When MoP₂ [Cmc2₁] ((100) biaxial strain, ε = +2%) is calculated with HSE, the theoretical energy gap is 0.00 eV. Experiment gives unstrained MoP2 (orthorhombic Cmc21) a band gap of 0 eV (metallic, no gap).
We ran HSEsol on Al₂ZnRhSr [I4mm] and found that its theoretical energy gap is 0.00 eV.
We ran LDA on Hg4SeTe3 [Pm] and found that its theoretical energy gap is 0.00 eV.
When NaTlS2 [R-3m] is calculated with HSE, the theoretical energy gap is 1.53 eV.